Calculated properties

We ran SevenNet-l3i5 (machine-learned potential) on BAl3P2As2 [Pmm2] and found that its shear modulus (VRH average) is 42.42 GPa, its Hill Young's modulus EH is 107.3 GPa, its polycrystalline Poisson's ratio ν (Hill average) is 0.265, its Vickers hardness (empirical model) is 6.406 GPa, its longitudinal sound velocity vl (polycrystalline) is 6.372 km/s and its polycrystalline transverse sound velocity is 3.606 km/s.

When SbB2N3 [Cmc21] is calculated with SevenNet-l3i5 (machine-learned potential), the shear modulus (VRH average) is 33.01 GPa, the Hill Young's modulus EH is 85.60 GPa, the polycrystalline Poisson's ratio ν (Hill average) is 0.297, the longitudinal sound velocity vl (polycrystalline) is 4.694 km/s, the polycrystalline transverse sound velocity is 2.524 km/s and the ΘD (elastic) is 390.7 K.

We ran r2SCAN on CuVS2 [P-3m1] (remark: not the ground state) and found that its average volume per atom is 15.2 Å³ per atom.

When TiPtSe4 [P-3m1] is calculated with rev-vdW-DF2, the cell parameter a is 3.659 Å, the lattice constant c is 11.13 Å, the ρ is 7.193 g/cm3, the average nearest-neighbor distance is 2.549 Å, the min. Se–1NN distance is 2.512 Å and the longest Se bond length in the first coordination shell is 2.587 Å.

We ran MACE-MPA-0 (machine-learned potential) on InGa6Sb7 [Imm2] (uniaxially strained by +1.5% along [010], zero transverse strain) and found that its strain energy Es is 1.821 meV per atom and its axial stress under uniaxial loading (tensile positive) is 1.252 GPa.

We ran WC on Ga6AsSb5 [Cm] and found that its average volume per atom is 28.1 Å³ per atom.

When cubic BaZrO3 [Pm-3m] is calculated with TPSS, the average volume per atom is 15.0 Å³ per atom. In the lab, it shows a volume of 14.73 Å³/atom (diffraction).

When TaNbC2 [P-6m2] is calculated with LDA, the minimum optical phonon frequency ω_min at the Γ point (imaginary modes negative) is 210.0 cm^-1.

When NbAg [P4/mmm] is calculated with PBE (remark: doubtful: it includes the strain energy of another functional's geometry), the E_form is 0.27 eV atom⁻¹.

When Zn3S2Se [P3m1] ((0001)-plane biaxial strain: +1.2%) is calculated with RPBE, the calculated VBM–CBM gap is 1.66 eV.

We ran PET-MAD-S 1.6 (machine-learned potential) on MgSc [Pm-3m] (lattice parameters set to MgAg values) and found that its bulk modulus B is 105 GPa.

We ran PBE on Cu2Mn2AsSb [P21/m] and found that its min. Sb–1NN distance is 2.676 Å and its longest Sb bond length in the first coordination shell is 2.936 Å.